Computed values

Task: estimate the HSE06 hybrid DFT result for the (100) facet of monoclinic Fe5Ni7 (C2/m) (15.8-Å-thick slab) (remark: doubtful: the cells may be in different spin or electronic states, so their differences needn't come from the stated change).
Answer: density of states N(E) averaged over approximately EF ± 0.2 eV 0.209 states/eV per atom, spin polarisation in the vicinity of the Fermi level -17.60 % and largest local spin magnetic moment μ_spin 3.457 μ_B

Q: What does MACE-MPA-0 (machine-learned potential) give for the (110) surface of HfMnIrRh (F-43m) (6.6 Å film)?
A: The γ_surf is 1.78 J m⁻².

When LaScO3 (Pnma) is measured, the band gap is 6.0 eV (onset of optical conductivity).
Q: What does HSE06 hybrid DFT give for monoclinic LaScO3 (P2_1/m)?
A: The calculated Eg is 5.33 eV.

Q: What does PET-OMat-S (machine-learned potential) give for P substituting for Se (6-fold site) in SrCaMnSe3 (Cmcm) (1 in 18) (remark: not the ground state)?
A: The energy of substitution is 1.53 eV.

Task: estimate the HSE06 hybrid DFT result for a sulfur substitutional on nitrogen (site 2 of 5) in monoclinic Ga2Al4N5As (Cm) (1 in every 10 substituted).
Answer: density of states N(E) averaged over approximately EF ± 0.4 eV 0.108 states/eV per atom

Q: What does r2SCAN meta-GGA give for tetragonal Co5NiIn2 (I4/mmm)?
A: The total magnetic moment per atom is 0.98 μB/atom.

Q: What does HSEsol give for the (11-20) facet of rhombohedral SnGe3S2Se2 (R3m) (7.8-Å-thick slab)?
A: The calculated direct band gap is 1.298 eV.

Task: estimate the DFT-LDA result for Mo substituting for V (next to 8 V) in V7Co (Im-3m) (1 in 28).
Answer: density of states N(E) averaged over approximately EF ± 0.4 eV 1.277 states/eV per atom